DFT results

According to DFT-LDA, GeSiN2O (space group Cc) (-3% biaxial strain in the (001) plane) has a harmonic mean of the directional hole effective masses of 2.067 m_0.
According to DFT-LDA, Mg2Zn3O5 (space group R3m) (at 4.5 GPa) has a harmonic mean of the directional hole effective masses of 0.847 m_0.
At the PET-OMAD-S+D3(BJ) (machine-learned potential) level, ordered MoSe₁.₅Te₀.₅ (space group No. 156) (+2.4% biaxial (0001) strain at constant perpendicular cell length) shows a total energy per atom referenced to zero strain of 15.77 meV per atom and an average in-plane stress (tensile positive) of 5.074 GPa.
According to MACE-MPA-0 (machine-learned potential), Pb₂SnTiO₆ (space group No. 25) has a ΔHf of -2.00 eV per atom.
At the r2SCAN meta-GGA level, CsRbMnO₂ (space group No. 19) shows a magnetic moment of 0.00 μB/atom.
According to DFT (PBE), Ga5PAs4 (space group R3m) has an a of 4.031 Å, a length of lattice vector c of 49.38 Å, a mass per unit volume of 4.869 g/cm3 and a mean distance to the closest neighbouring atom of 2.455 Å.
According to DFT (PBEsol), Mg3Zn2S5 (space group Immm) (-2% uniaxial strain along [010]) (remark: doubtful) has a harmonic mean of the directional hole effective masses of 0.698 m_0.
According to MEAM (force field), CrFeCoNi (space group No. 25) has a Hill-averaged shear modulus GH of 52.38 GPa, an isotropic Young's modulus in the Voigt–Reuss–Hill (VRH) scheme of 144.2 GPa, a ν (Hill average) of 0.377, a speed of sound (longitudinal, polycrystalline) of 5.680 km/s, a polycrystalline shear wave velocity of 2.526 km/s and a Debye temperature from elastic wave velocities of 377.0 K. In experiments on CrFeCoNi (fcc, Fm-3m), the Poisson's ratio is 0.28 (polycrystal), the longitudinal speed of sound is 5.861 km/s (polycrystal) and the transverse speed of sound is 3.22 km/s (polycrystal). In experiments on CrFeCoNi (fcc, Fm-3m), the shear modulus is 90.8 GPa. In experiments on CrFeCoNi (fcc, Fm-3m), the Young's modulus is 232.9 GPa (tensile test).
At the LDA (VWN) level, TiSi (titanium monosilicide) (space group No. 65) (-0.8% strain applied along the [001] axis) shows a D(E) averaged from about 0.2 eV below to about 0.2 eV above EF of 0.573 states/eV per atom.
At the GFN1-xTB (tight binding) level, Al₃P₂As (space group No. 44) shows a lowest zone-center optical phonon frequency (negative if imaginary) of 88.17 cm^-1.
At the r²SCAN+rVV10 level, CsBiF₆ (cesium hexafluorobismuthate) (space group No. 148) (+1% equibiaxial strain in (0001)) shows a computed VBM–CBM gap of 3.39 eV.
According to r2SCAN meta-GGA, TiSiO₄ (titanium orthosilicate) (space group No. 150) has a mass per unit volume of 2.098 g/cm3, a mean distance to the closest neighbouring atom of 1.694 Å, an a of 5.250 Å, a length of lattice vector c of 9.279 Å and a mean bond length between the Ti site and its 4 nearest neighbours of 1.807 Å.
At the DFT (PBEsol) level, PtRuGeSi (space group P4mm) shows a mass per unit volume of 11.47 g/cm3, a mean distance to the closest neighbouring atom of 2.484 Å, an a of 3.326 Å, a length of lattice vector c of 5.194 Å and a mean bond length between the Ru site and its 6 nearest neighbours of 2.528 Å.
According to MACE-MPA-0 (machine-learned potential), Nb₂C (niobium subcarbide) (space group No. 164) (+1% biaxial (0001) strain at constant perpendicular cell length) has a lowest zone-center optical phonon frequency (negative if imaginary) of 146.5 cm^-1.
According to CHGNet 0.3.0+D3(BJ) (machine-learned potential), Al₃NPAs (space group No. 156) (-1.6% equibiaxial strain in (0001)) (remark: doubtful: it relaxed to a cell whose proportions differ from the given one's by over 8%) has a total energy per atom referenced to zero strain of 1.251 meV per atom and an average in-plane stress (tensile positive) of -0.810 GPa.
According to GW (G₀W₀@LDA), CaTiO₃ (calcium titanium oxide) (space group No. 221) (lattice fixed to that of CaZrO₃) has a computed minimum direct energy gap of 3.322 eV. In experiments on unstrained CaTiO3 (orthorhombic perovskite, Pnma), the smallest direct gap is 3.5 eV (Gamma-Gamma, approximate).
According to SevenNet-l3i5 (machine-learned potential), CdGe₂Te₃ (space group No. 164) (remark: without LO-TO splitting) has a highest phonon wavenumber at q = 0 (without LO–TO splitting) of 153 cm^-1.
According to HSE06@PBE, In₆P₅As (space group No. 21) (-2.4% equibiaxial strain in (001)) has a computed minimum direct energy gap of 1.084 eV.
At the PBE+U level, Eu₃CoTa₂O₉ (space group No. 164) shows a ΔHf of -3.16 eV per atom.
According to DFT (PBEsol), LaLuAl₂O₆ (space group No. 121) has a lowest zone-center optical phonon frequency (negative if imaginary) of -151.0 cm^-1.
According to DFT (PBE), SrTiO₃ (STO) (space group No. 38) (+3% strain applied along the [001] axis) (remark: without LO-TO splitting) has a highest phonon wavenumber at q = 0 (without LO–TO splitting) of 573 cm^-1. Experimentally, unstrained SrTiO3 (cubic perovskite, Pm-3m) has a highest zone-centre phonon of 546.1 cm⁻¹ (single crystal, 300 K, FTIR reflectivity).
At the PBE+D3(BJ) level, TiSe₂ (titanium diselenide) (space group No. 164) (lattice fixed to that of SnSe₂) (remark: without LO-TO splitting) shows a highest phonon wavenumber at q = 0 (without LO–TO splitting) of 223 cm^-1.
According to DFT (PBEsol), Sc₂InGa₃N₆ (space group No. 6) (+1.5% equibiaxial strain in (010)) has a maximum first-shell bond length around scandium of 2.319 Å and a strain component in the direction normal to (010) of -0.812 %.
At the DFT (PBEsol) level, Co2OS (space group P-6m2) (at 2.5 GPa) shows an average electron speed at the Fermi level of 1.921 10⁵ m/s.
According to r2SCAN meta-GGA, Cu₃PS₄ (copper thiophosphate) (space group No. 6) (+0.8% equibiaxial strain in (001)) has a volume of 17.6 Å³/atom. Experimentally, unstrained Cu3PS4 (Pmn21) has a volume of 17.52 Å³/atom (diffraction).
At the AM05 level, GeSi₂N₄ (space group No. 160) (+2.4% strain applied along the [11̄00] axis) shows an electron effective mass of 0.38 m_0.
At the rev-vdW-DF2 level, WSSe (space group No. 156) shows a ΔHf of -0.75 eV per atom.
According to DFT-LDA, Ge₂As₂Te₅ (space group No. 164) (uniaxial [112̄0] strain of +3%, laterally clamped) has a total energy per atom referenced to zero strain of 7.327 meV per atom and a stress along the uniaxial loading direction (positive for tension) of 3.161 GPa.
According to MACE-MPA-0 (machine-learned potential), TiTaNbC3 (space group P3m1) (+2.25% biaxial strain in the (10-10) plane) has a volume of 11.3 Å³/atom.
According to GW (G₀W₀@PBE), cubic LAO (+1.5% strain applied along the [110] axis) has a computed VBM–CBM gap of 4.51 eV. Measurements on unstrained LaAlO3 (R-3c) find a band gap of 5.6 eV (single crystal, optical measurement).
According to r2SCAN meta-GGA, SnSi₂ (space group No. 12) has a mass per unit volume of 4.000 g/cm3, a mean distance to the closest neighbouring atom of 2.446 Å, an a of 17.80 Å, a unit cell dimension b of 4.026 Å, a length of lattice vector c of 8.317 Å and an interaxial angle β in the conventional cell of 103.1 deg.
At the PBE+D3(BJ) level, Cu₂InAlO₄ (space group No. 164) (-2% equibiaxial strain in (101̄0)) shows a computed minimum direct energy gap of 1.546 eV.